Calculated properties

Ta-Au-Zn compound Ta3AuZn2 in P4/mmm by GGA-PBEsol => density of states within about 0.2 eV of the Fermi level 0.490 states/eV per atom, shear modulus (Hill average) 81.33 GPa, Young's modulus (Hill average) 213.1 GPa, elastic constant C11 311.4 GPa, elastic constant C12 103.9 GPa, elastic constant C13 148.5 GPa
Pt-Ir-Cu compound PtIr2Cu3 in P-6m2 by r2SCAN+SOC => density of states within about 0.2 eV of the Fermi level 0.931 states/eV per atom
Cu4MgS3Te2 in R3m by r2SCAN+SOC => density of states within about 0.2 eV of the Fermi level 0.734 states/eV per atom
Sr-Ca-Cu compound SrCaCu2 in Fm-3m by r²SCAN => density of states within about 0.2 eV of the Fermi level 0.735 states/eV per atom, mean Fermi velocity 5.764 10⁵ m/s, Drude plasma energy (mean over directions) 5.651 eV, resistivity times mean free path, ρλ (mean over directions) 10.28 10⁻¹⁶ Ω m²
Sc-Rh-Ni-Cd compound ScRhNiCd in F-43m by PBEsol+SOC => density of states within about 0.2 eV of the Fermi level 0.593 states/eV per atom
In2Zr2Sc4ON in I4/mmm by optB86b-vdW => density of states within about 0.2 eV of the Fermi level 0.688 states/eV per atom
CdSiN2 in R-3m by r2SCAN+rVV10 => density of states within about 0.2 eV of the Fermi level 0.168 states/eV per atom, mean Fermi velocity 2.257 10⁵ m/s
Mg-Lu-Zn compound MgLuZn in P-62m by HISS (remark: doubtful: it relaxed to a cell whose proportions differ from the given one's by over 8%) => density of states within about 0.2 eV of the Fermi level 0.441 states/eV per atom
Y-Cu-In-Al compound YCuInAl4 in P4/mmm by r²SCAN => density of states within about 0.2 eV of the Fermi level 0.338 states/eV per atom
Ti-Ag-Ni-Al compound Ti2AgNiAl2 in P-6m2 by r²SCAN => density of states within about 0.2 eV of the Fermi level 0.918 states/eV per atom, Drude plasma energy (mean over directions) 4.225 eV, Drude plasma energy (in the basal plane) 2.471 eV, Drude plasma energy (along c) 6.429 eV, resistivity times mean free path, ρλ (mean over directions) 9.922 10⁻¹⁶ Ω m², resistivity times mean free path, ρλ (in the basal plane) 27.35 10⁻¹⁶ Ω m²
MoP in P-6m2 by HSE => density of states within about 0.2 eV of the Fermi level 0.290 states/eV per atom, mean Fermi velocity 8.101 10⁵ m/s
body-centered cubic molybdenum, -1.5% uniaxial strain along [001] by LDA => density of states within about 0.2 eV of the Fermi level 0.643 states/eV per atom, mean Fermi velocity 7.822 10⁵ m/s, Drude plasma energy (mean over directions) 8.736 eV, Drude plasma energy (in the basal plane) 8.695 eV, Drude plasma energy (along c) 8.816 eV, resistivity times mean free path, ρλ (mean over directions) 5.915 10⁻¹⁶ Ω m²; vs experiment: Mo (Im-3m): product of resistivity and mean free path = 7.7 10⁻¹⁶ Ω m² (film, 295 K, by Fuchs' model, Fuchs-Sondheimer fit of resistivity against thickness); unstrained Mo (Im-3m): plasma energy = 7.2 eV (295 K, Drude fit), plasma energy = 7.46 eV (by Drude fit to optical constants)
tin molybdenum sulfide SnMoS4 in Cm by r2SCAN+rVV10 => density of states within about 0.2 eV of the Fermi level 0.294 states/eV per atom
Ag-Cu-Al compound AgCuAl in Fmmm by optPBE-vdW => density of states within about 0.2 eV of the Fermi level 0.327 states/eV per atom
vanadium titanium selenide VTi2Se6 in R-3 by GGA-PBEsol => density of states within about 0.2 eV of the Fermi level 0.513 states/eV per atom, spin polarisation near the Fermi level 60.14 %, largest spin moment on one atom 1.433 μB
titanium zirconium tungsten nitride TiZrW2N4 in Amm2 by r²SCAN => density of states within about 0.2 eV of the Fermi level 0.137 states/eV per atom
VW2 in I4/mmm, +3% shear strain between [001] and [110] by HSE => density of states within about 0.2 eV of the Fermi level 0.391 states/eV per atom, mean Fermi velocity 7.491 10⁵ m/s, energy relative to the unstrained cell 3.153 meV/atom, shear stress 2.260 GPa
Cu5ZnSe in P4/mmm, on the lattice of Ni5ZnSe by AM05 => density of states within about 0.2 eV of the Fermi level 0.260 states/eV per atom
Mg-Ce-Sn compound MgCeSn in I4/mmm, +3% biaxial strain in the (100) plane, other dimensions held by LDA => density of states within about 0.2 eV of the Fermi level 3.675 states/eV per atom, spin polarisation near the Fermi level 79.92 %, largest spin moment on one atom 0.768 μB; vs experiment: unstrained MgCeSn (Pnma): ordered moment = 1.45 μB (for Ce, 2 K, neutron powder diffraction)
hafnium niobium oxide HfNbO4 in I-4m2 by AM05 => density of states within about 0.2 eV of the Fermi level 0.819 states/eV per atom, shear modulus (Hill average) 26.42 GPa, Young's modulus (Hill average) 75.52 GPa, elastic constant C11 270.6 GPa, elastic constant C12 221.8 GPa, elastic constant C13 155.8 GPa
Y-Zn-Ga-Al compound Y2ZnGa3Al4 in P-4m2 by GGA-PBEsol => density of states within about 0.2 eV of the Fermi level 0.429 states/eV per atom
211 MAX phase vanadium aluminium carbide, -2% uniaxial strain along [11-20] by r2SCAN+D3(BJ)-ATM => density of states within about 0.2 eV of the Fermi level 0.521 states/eV per atom, energy relative to the unstrained cell 4.911 meV/atom, uniaxial stress, positive in tension -6.679 GPa
tin silicide SnSi3 in Cmcm, -3% biaxial strain in the (001) plane by LAK => density of states within about 0.2 eV of the Fermi level 0.043 states/eV per atom
Ba-Al-Sn compound Ba2Al7Sn in P-4m2, on the lattice of Ba2Al7Ge by r²SCAN => density of states within about 0.2 eV of the Fermi level 0.220 states/eV per atom
lanthanum tungsten nitride LaWN2 in P4/mmm by r2SCAN+SOC => density of states within about 0.2 eV of the Fermi level 0.323 states/eV per atom, mean Fermi velocity 6.739 10⁵ m/s
zirconium tungsten silicide ZrW2Si6 in C222 by r2SCAN+rVV10 (remark: doubtful: the average over energy may be far from the value at the Fermi level itself, and can even change the other way) => density of states within about 0.2 eV of the Fermi level 0.233 states/eV per atom
B2 rhodium aluminide, -2% biaxial strain in the (111) plane by optPBE-vdW => density of states within about 0.2 eV of the Fermi level 0.317 states/eV per atom, mean Fermi velocity 5.177 10⁵ m/s, energy relative to the unstrained cell 12.66 meV/atom, mean in-plane stress, positive in tension -7.583 GPa
Zr-Pd-Zn compound ZrPd2Zn in I4/mmm by AM05 => density of states within about 0.2 eV of the Fermi level 0.696 states/eV per atom, mean Fermi velocity 1.756 10⁵ m/s
hcp cobalt metal by mBEEF => density of states within about 0.2 eV of the Fermi level 0.806 states/eV per atom, spin polarisation near the Fermi level -68.70 %, largest spin moment on one atom 1.758 μB; vs experiment: ordered moment = 1.71 μB (powder, for Co)
Ca-Au-Ga compound CaAu2Ga3 in P6/mmm by GGA-PBEsol => density of states within about 0.2 eV of the Fermi level 0.301 states/eV per atom, Drude plasma energy (mean over directions) 6.683 eV, Drude plasma energy (in the basal plane) 6.493 eV, Drude plasma energy (along c) 7.047 eV, resistivity times mean free path, ρλ (mean over directions) 11.86 10⁻¹⁶ Ω m², resistivity times mean free path, ρλ (in the basal plane) 11.83 10⁻¹⁶ Ω m²
magnesium nickel phosphide MgNi2P2 in I4/mmm by GGA-PBEsol => density of states within about 0.2 eV of the Fermi level 0.413 states/eV per atom, shear modulus (Hill average) 44.17 GPa, Young's modulus (Hill average) 120.5 GPa, elastic constant C11 226.9 GPa, elastic constant C12 77.77 GPa, elastic constant C13 115.7 GPa
Y-Ag-Zn-Al compound YAgZnAl2 in I4mm by LDA => density of states within about 0.2 eV of the Fermi level 0.415 states/eV per atom